Computed values

Calculations on argutite (germanium(IV) oxide) (+3.6% shear strain between [001] and [100]) with AM05 (remark: without LO-TO splitting) yield a highest zone-center phonon of 810 cm⁻¹. In experiments on unstrained GeO2 (rutile-type, P42/mnm), the highest zone-centre phonon is 873 cm⁻¹ (300 K, micro-Raman spectroscopy).

Calculations on ZrRuZnIn (F-43m) with r²SCAN yield a density of 8.952 g/cm³, a mean distance to the nearest neighbour of 2.821 Å, a lattice constant a of 6.514 Å and a mean distance from the Ru site to its 8 nearest neighbours of 2.821 Å.

Calculations on FeCoPt2Ni4 (C222) with EAM (force field) yield a bulk modulus of 196 GPa.

With SevenNet-l3i5 (machine-learned potential), we obtain for YAgTe2 (Pmm2) (remark: without LO-TO splitting) a highest zone-center phonon of 166 cm⁻¹.